* wurtzite boron arsenide, ε_biax = +2.4% in the (0001) plane, all other strains zero: r²SCAN energy relative to the unstrained cell 18.42 meV/atom, mean in-plane stress, positive in tension 8.604 GPa
* cubic perovskite PbSnO3 (Pm-3m): GW (G0W0@PBE) theoretical smallest direct gap 4.260 eV; vs experimental value: PbSnO3 (Fd-3m): band gap 2.8 eV (powder, UV-vis diffuse reflectance)